{"compound": "tetragonal TaWMo2", "space_group": "P4/mmm", "system": "(110) facet, 9.0 Å thin film", "method": "DFT-r2SCAN", "⟨d_NN⟩ [angstrom]": 2.676, "separation of the film's two opposite outermost atomic planes [angstrom]": 6.669, "smallest interatomic separation [angstrom]": 2.621}
{"compound": "monoclinic GaAlAsSb", "space_group": "Cm", "system": "(010) facet, 5.3 Å thin film", "method": "DFT-HSE06", "work function φ [eV]": 4.41}
{"compound": "AgOF", "space_group": "C2/m", "system": "(010) surface, 7.2 Å film", "method": "r²SCAN+D3(BJ)", "remark": "doubtful: the cell's symmetry or starting geometry may have kept it from a lower structure", "work function φ [eV]": 5.39}
{"compound": "orthorhombic CsPb2Cl5", "space_group": "Immm", "system": "(100) facet, 4.3 Å thin film", "method": "DFT-HSE06", "calculated direct gap E_g,dir [eV]": 4.780}
{"compound": "monoclinic CuH6N2Br", "space_group": "C2/c", "system": "Cu-site Zn, on 1 of 4 sublattice sites", "method": "HSE06+D3(BJ)", "remark": "doubtful: it includes the strain energy of another functional's geometry", "substitution energy [eV]": 1.60}
{"compound": "cubic Mg6TiO8", "space_group": "Fm-3m", "system": "neutral H in an interstitial position, simulation box of 30 atoms", "method": "B3PW91", "calculated largest E_g near the Fermi energy [eV]": 3.934, "calculated gap between the highest occupied and lowest unoccupied levels [eV]": 0.000, "total magnetization of the cell [μ_B]": 1, "maximum local spin moment [μ_B]": 0.651}
{"compound": "tetragonal Ba2Pt3AgSn4", "space_group": "P-4m2", "system": "Sn-site Cd (site 1 of 3), on 1 of 16 sublattice sites", "method": "DFT-r2SCAN", "average DOS within approximately ±0.4 eV of the Fermi level [states/eV per atom]": 0.489}
{"compound": "triclinic Ca10LiIn", "space_group": "P-1", "method": "DFT-r2SCAN", "remark": "doubtful", "average DOS within approximately ±0.4 eV of the Fermi level [states/eV per atom]": 1.004}
{"compound": "CaLaIr4AsP3", "space_group": "Imm2", "method": "DFT-PBEsol", "remark": "doubtful: the cell and its end members may not have kept one structure", "energy of mixing ΔE_mix (reference states: CaLaIr4P4 and CaLaIr4As4, both in space group P4/mmm) [meV atom⁻¹]": -6.497}
{"compound": "In2Al", "space_group": "C2/c", "system": "(001) surface, 11.1 Å film", "method": "DFT-PBEsol", "work function φ [eV]": 4.01}
{"compound": "monoclinic TiPd4Au3", "space_group": "C2/m", "method": "OFR2", "average DOS within approximately ±0.4 eV of the Fermi level [states/eV per atom]": 0.520}
{"compound": "trigonal Hf2PdNi3Al2", "space_group": "P3m1", "system": "neutral Hf antisite on the Pd site, simulation box of 32 atoms", "method": "DFT-PBEsol", "average DOS within approximately ±0.4 eV of the Fermi level [states/eV per atom]": 0.573}
{"compound": "bialkali antimonide CsK2Sb", "system": "(110) facet, 12.1 Å thin film", "method": "DFT-HSE06", "ionization potential (IP) [eV]": 2.74, "experiment": "CsK2Sb (Fm-3m): ionisation energy 2.1 eV (film)"}
{"compound": "hexagonal Hf3Ti2Ge3", "space_group": "P63/mcm", "system": "Ge-site Sn, on 1 of 12 sublattice sites", "method": "DFT-PBEsol", "average DOS within approximately ±0.4 eV of the Fermi level [states/eV per atom]": 0.571}
{"compound": "hexagonal Fe7Co", "space_group": "P-6m2", "system": "(11-20) facet, 3.6 Å thin film", "method": "SevenNet-l3i5 (machine-learned potential)", "surface energy γ [J/m2]": 1.90}
{"compound": "cubic CaYPt2", "space_group": "Fm-3m", "method": "PET-OMAD-S (machine-learned potential)", "volume per atom [Å³ per atom]": 20.2}
{"compound": "monoclinic ordered Al0.625In0.375Se", "space_group": "Cm", "method": "r²SCAN+D3(BJ)", "remark": "doubtful", "electron band mass [mₑ]": 0.51}
{"compound": "Mo3S2Se4", "space_group": "Cm", "system": "sheet, 1 layer", "method": "DFT-r2SCAN", "electron band mass [mₑ]": 0.50}
{"compound": "LaYInGa", "space_group": "F-43m", "system": "(110) surface, 5.3 Å film", "method": "optB88-vdW", "work function φ [eV]": 3.31}
{"compound": "Cs2RbOCl", "space_group": "Cmcm", "system": "N substituting for O, 1 in 6", "method": "DFT-r2SCAN", "lattice parameter a [angstrom]": 4.303, "lattice constant b [angstrom]": 14.90, "c-axis lattice parameter [angstrom]": 10.67, "average bond length at the dopant site (6 nearest neighbors) [angstrom]": 2.986, "relative change in volume per atom [%]": 1.296}
{"compound": "monoclinic Mg2PdAu8", "space_group": "C2/m", "system": "(110) facet, 11.6 Å thin film", "method": "HISS", "work function φ [eV]": 4.39}
{"compound": "rhombohedral La4O", "space_group": "R-3m", "system": "La-site Lu (12-fold site), on 1 of 28 sublattice sites", "method": "DFT-PBEsol", "average DOS within approximately ±0.4 eV of the Fermi level [states/eV per atom]": 1.065}
{"compound": "monoclinic Si5CGe4", "space_group": "Cm", "method": "DFT-HSE06", "average DOS within approximately ±0.4 eV of the Fermi level [states/eV per atom]": 0.027}
{"compound": "cubic Ba2ZrTiO6", "space_group": "Fm-3m", "system": "Ti-site vanadium, on 1 of 4 sublattice sites", "method": "WC", "calculated largest E_g near the Fermi energy [eV]": 1.541, "calculated gap between the highest occupied and lowest unoccupied levels [eV]": 0.000, "experiment": "undoped Ba2ZrTiO6 (alloy, Pm-3m): band gap 3.3 eV (diffuse reflectance)"}